Computed values

- Sb2Te3 (space group R-3m), sheet, 1 layer: PBE+D3(BJ) mh* (harmonic average over directions) 0.215 mₑ
- trigonal CoPtNi (space group #156): SevenNet-l3i5 (machine-learned potential) (remark: without LO-TO splitting) highest optical phonon frequency at Γ 294 1/cm
- zinc-blende InSb (space group F-43m): PET-MAD-S 1.6+D3(BJ) (machine-learned potential) formation enthalpy -0.21 eV per atom [measured: formation enthalpy = -30.5 kJ/mol, or -0.158 eV/atom (298.15 K)]
- 1T-SnSe2, free-standing 2D crystal, 2 layers thick: DFT (LDA) calculated minimum direct energy gap 0.808 eV [measured: bulk SnSe2 (CdI2 type, P-3m1): smallest direct gap = 1.97 eV (single crystal, 77 K, allowed direct transitions, optical absorption edge)]
- sphalerite (ZnS), neutral V_Zn center, 32-atom supercell: DFT (r2SCAN) (remark: doubtful: the moment doesn't fit the electron count, so bands are partly filled on this k-mesh) net spin magnetic moment per cell 0.889 μ_B, largest local spin magnetic moment μ_spin 0.099 μ_B
- orthorhombic FeCoAs2 (space group #31): PW91 (remark: doubtful: it includes the strain energy of another functional's geometry) formation enthalpy -0.29 eV per atom
- monoclinic LuScSi2O7 (space group #5), Cl_O center (site 3 of 4), on 1 of 21 sublattice sites: DFT (PBEsol) (remark: doubtful) substitutional energy 4.90 eV
- trigonal Ba3SrNb2O9 (space group #164): PW91 cell volume per atom 16.1 A^3/atom [measured: Ba3SrNb2O9 (P63/mmc): volume = 16.33 Å³/atom (diffraction)]